- α-Si3N4 (P31c), +2.4% biaxial strain in the (0001) plane: PBE0@PBE calculated direct gap E_g,dir 6.431 eV; vs lab value: unstrained Si3N4 (P31c): optical gap 5.6 eV (powder, diffuse reflectance edge)
- La2MnVO6 (P21/c, monoclinic): PBE+U magnetic moment 0.60 Bohr magnetons per atom
- BaAl2ZrO6 (P21/m, monoclinic), at 6 GPa: PBEsol m_e* 0.63 mₑ
- W2Se3Te (Cm): optB88-vdW calculated band-gap energy 0.93 eV
- Rb2CsScF6 (I4/m, tetragonal), (110) in-plane biaxial strain of -2.4%: r²SCAN energy relative to the unstrained structure 6.062 meV per atom, average in-plane stress (tensile positive) -1.810 GPa
- Be3Mn5Co4O16 (C2, monoclinic): r²SCAN largest atomic spin magnetic moment 4.420 Bohr magnetons
- PbFCl-type CaHBr, (001) in-plane biaxial strain of +1%: SevenNet-l3i5+D3(BJ) (machine-learned potential) wavenumber of the lowest-lying optical phonon at the Brillouin zone centre (negative if imaginary) 82.23 cm^-1
- Ti3NbSi4 (Pmmm, orthorhombic): TPSS mean atomic volume 14.6 Å³/atom
- ordered CdSe0.5Te0.5 (P-6m2, hexagonal), at 3 GPa: r²SCAN density of states within about 0.2 eV of the Fermi energy 0.094 states/eV per atom
- C, sheet, +2% uniaxial strain in its plane, at right angles to a shortest lattice vector: PBEsol vacuum work function 4.37 eV
- YGa3 (Pm-3m): WC density of states within about 0.2 eV of the Fermi energy 0.400 states/eV per atom
- β-K2SO4-type Ba2SiO4, at 3 GPa: PET-OMAD-S (machine-learned potential) mean atomic volume 15.1 Å³/atom; vs lab value: Ba2SiO4 (Pnma) at ambient pressure: volume 15.84 Å³/atom (diffraction)
- NaLiNb2O6 (R3, rhombohedral), +2% axial strain in the [0001] direction: PET-OMAD-S+D3(BJ) (machine-learned potential) mean atomic volume 11.2 Å³/atom
- ordered Sn0.75Si0.25O2 (Cmmm, orthorhombic): PBE ΔE_f -1.81 eV/atom
- BiAl3O6 (Cm): PBEsol calculated direct gap E_g,dir 0.449 eV
- Li6PBi (P-6m2), +1.5% biaxial strain in the (0001) plane, other dimensions held: PBE wavenumber of the lowest-lying optical phonon at the Brillouin zone centre (negative if imaginary) 75.69 cm^-1